Calculated properties

## Mg3TiNi4 (P4/mmm), (110) surface, 6.3 Å film
r²SCAN results
surface energy: 1.52 J/m^2

## Sr4HfTi3O11 (No. 6)
GGA-PBEsol results
V/N: 13.0 Å^3/atom

## Ba2BiTaO6 (R-3), Ac substituting for Ba, 1 in 8
HSE results
computed largest eigenvalue gap in the neighborhood of the Fermi level: 3.530 eV
computed HOMO-LUMO gap: 0.000 eV
expt.: Ba2BiTaO6 (R-3): band gap = 3.2 eV (film, 40 nm, optical absorption)

## InSnBi (No. 216), (110) surface plane, 10.3 Å thick layer
GGA-PBEsol results
surface energy: 0.33 J/m^2

## KNa2P (No. 59), (100) surface plane, 4.9 Å thick layer
HSE results
surface energy: 0.35 J/m^2

## Mg3N2 (trimagnesium dinitride) (No. 167), (11-20) surface plane, 8.1 Å thick layer
HSE results
surface energy: 1.65 J/m^2

## Sc5Si3 (No. 193), In at the Si position, 1 of 12 replaced
r²SCAN+rVV10+SOC results
remark: doubtful: it includes the strain energy of another functional's geometry
substitutional energy: 1.23 eV

## ScInCrF6 (No. 5), (100) surface plane, 5.8 Å thick layer
PBEsol+U results
remark: doubtful: it includes the strain energy of another functional's geometry
surface energy: 0.27 J/m^2

## TaNbVW (No. 216), (110) surface plane, 4.5 Å thick layer
HISS+SOC results
computed electronic band gap: 0.00 eV

## Y2Pt4NiAl3 (No. 115), neutral vacant Pt site (site 3 of 3), calculated in a cell of 30 atoms
HSEsol results
electronic density of states near the Fermi level (within about 0.4 eV): 0.384 states/eV per atom

## AuSn4Sb2 (No. 12), (100) surface plane, 5.9 Å thick layer
MVS results
workfunction: 4.35 eV

## Ti5In (No. 189), (10-10) surface plane, 13.1 Å thick layer
GGA-PBEsol results
surface energy: 2.27 J/m^2

## Hf2TaC2N (P3m1)
GGA-PBEsol results
V/N: 11.6 Å^3/atom

## Zr2Ti3Ge4 (P21/c), (010) surface, 3.4 Å film
r²SCAN+D3(BJ)-ATM results
workfunction: 3.46 eV

## Mo3Ru2Ni (No. 187)
MS-B86bl results
electronic density of states near the Fermi level (within about 0.4 eV): 0.878 states/eV per atom

## MgLa2Zn3Al4 (No. 21)
optB86b-vdW results
electronic density of states near the Fermi level (within about 0.4 eV): 0.347 states/eV per atom

## Sn5Ge4Si (No. 8), neutral Si on the Sn site (site 4 of 5), calculated in a cell of 30 atoms
r²SCAN results
average outward relaxation of the first-neighbor shell around the defect: -0.171 Å
maximum host-atom displacement Δr_max: 0.177 Å

## YAu2Al2 (No. 139), (100) surface plane, 6.1 Å thick layer
GGA-PBEsol results
workfunction: 4.07 eV

## CdInPSe, (11-20) film, about 8 Å thick (on the ordered crystal's own axes), with As for the outermost P
HSE results
computed electronic band gap: 2.07 eV

## Hf2Rh6C (Fm-3m)
vdW-DF3-opt1 results
electronic density of states near the Fermi level (within about 0.2 eV): 0.674 states/eV per atom

## Mg2Cd2STe3 (No. 8), (010) surface plane, 6.7 Å thick layer
r²SCAN+D4 results
surface energy: 0.45 J/m^2

## ScAlN2 (No. 12), Si at the Al position (site 3 of 3), 1 of 8 replaced
LAK results
remark: doubtful: it includes the strain energy of another functional's geometry
substitutional energy: 2.61 eV

## φ-Mn3Al10
rVV10 results
remark: doubtful: it includes the strain energy of another functional's geometry
ΔEf: -0.24 eV atom⁻¹

## TiNiAl3 (No. 63)
MS2 results
remark: doubtful: it includes the strain energy of another functional's geometry
ΔH_mix relative to Ti2Al3 (I4/mmm) and Ni2Al3 (I4/mmm): 151.2 meV atom⁻¹